Computed values

Sn2PbCdTe4 in Cmmm by LDA (remark: doubtful: it includes the strain energy of another functional's geometry) => heat of formation -0.27 eV atom⁻¹
skippenite (Bi2Se2Te), +3.6% uniaxial strain along [0001] by HSE06+D3 => computed electronic band gap 1.53 eV [experimental value: unstrained Bi2Se2Te (alloy, R-3m): band gap = 0.25 eV (ARPES at 10-80 K)]
Pb2Si3O8 in C2/m by r2SCANh => computed Eg^dir 4.721 eV
hafnium tungsten zirconium silicide (HfWZr2Si4) in Pmm2 by HSE06 => DOS near EF (about ±0.2 eV) 0.348 states/eV per atom
intermetallic CrRu2Rh6 in C2/m, +2.4% biaxial strain in the (001) plane by PBEsol => atomic volume 13.7 A^3/atom
Ag2MgSiSeTe3 in Cm by HSE06 => computed electronic band gap 1.42 eV
barium scandium sulfide (Ba2Sc2S5) in Ima2, on the lattice of Ba2Lu2S5 by HSE06 => computed electronic band gap 2.57 eV
intermetallic Co4Pd3Ni2 in C2/m by PBEsol => magnetic moment 1.05 μB per atom